Re2IrNi3Ga2 (P-4m2); SevenNet-l3i5 (machine-learned potential) (remark: doubtful: it relaxed to a cell whose proportions differ from the given one's by over 8%; without LO-TO splitting); highest phonon wavenumber at q = 0 (without LO–TO splitting) 229 1/cm
HfMo2CrN4 (P3m1); MACE-MPA-0 (machine-learned potential); bulk modulus K 303 GPa
Sr2CoPd3Zn4 (P-4m2); PBEsol; total magnetic moment per atom 0.03 μB per atom
Fe4TiSi3 (P4/mmm); TPSS (remark: doubtful: it includes the strain energy of another functional's geometry); formation energy per atom -0.70 eV/atom
GaIn3AlN5 (R3m); HSE06; calculated Eg^dir 1.160 eV
AgGe2Te3 (C2/c), +2% biaxial strain in the (010) plane, other dimensions held; r²SCAN; average nearest-neighbor distance 2.920 Å; shortest Ge nearest-neighbour distance 2.899 Å; maximum first-shell bond length around germanium 3.068 Å
MnCoC2 (Amm2), at 6 GPa; PBEsol; density of states within about 0.4 eV of the Fermi energy 0.480 states/eV per atom
C14H14N4O6 (P-1); r2SCAN+D3(BJ)-ATM; atomic volume 8.8 Å^3/atom; vs measured: volume = 9.12 Å³/atom (100 K, diffraction)
RbAg3F6 (Cmmm); PBEsol; formation energy per atom -1.40 eV/atom
Au8Ge (I4/mmm); vdW-DF3-opt1; formation energy per atom 0.04 eV/atom
RuPd4IrSi3 (Amm2); r²SCAN; atomic volume 14.1 Å^3/atom
HfZr2N (Cmmm); PBEsol+SOC; density of states within about 0.2 eV of the Fermi energy 0.520 states/eV per atom
Pt8Zr (I4/mmm); SevenNet-l3i5 (machine-learned potential); formation energy per atom -0.51 eV/atom
Y2S3 (P2_1/m), on the lattice of Bi2S3; HSE06; calculated Eg^dir 3.007 eV; vs measured: unstrained Y2S3 (monoclinic, P21/m): band gap = 2.58 eV
Mg6Ni8ZnCd (Cmmm); PBEsol; density of states within about 0.4 eV of the Fermi energy 0.420 states/eV per atom
rhombohedral S (R-3), at 0.5 GPa; PET-OMAD-S+D3(BJ) (machine-learned potential); atomic volume 19.5 Å^3/atom; vs measured: S (R-3) at ambient pressure: volume = 24.10 Å³/atom (diffraction)
KNaThCl6 (Cm); PBEsol; theoretical density 2.890 g/cm^3; average nearest-neighbor distance 2.718 Å; lattice parameter a 12.49 Å; lattice parameter b 7.569 Å; unit cell dimension c 7.184 Å; conventional unit cell angle β 121.0 deg
MnPd3Cu4 (Immm); LDA; calculated band gap 0.00 eV
TiAgGa (P63/mmc); PBEsol; formation energy per atom -0.22 eV/atom
KReF6 (Fm-3m); SCAN+rVV10 (remark: doubtful: the average over energy may be far from the value at the Fermi level itself, and can even change the other way); density of states within about 0.2 eV of the Fermi energy 1.015 states/eV per atom
indium β-alumina (InAl11O17), -1% biaxial strain in the (10-10) plane; r2SCAN+rVV10; elastic strain energy 2.279 meV per atom; mean in-plane stress σ∥ (positive = tensile) -3.478 GPa
LuZrSi2 (Amm2); PBEsol; bulk modulus K 126 GPa
Sr2La2ZnW2O12 (R-3); HSE06; formation energy per atom -2.81 eV/atom
InAl2As3 (Imm2); r²SCAN; lattice parameter a 4.107 Å; lattice parameter b 12.32 Å; unit cell dimension c 5.819 Å; theoretical density 4.438 g/cm^3; average nearest-neighbor distance 2.481 Å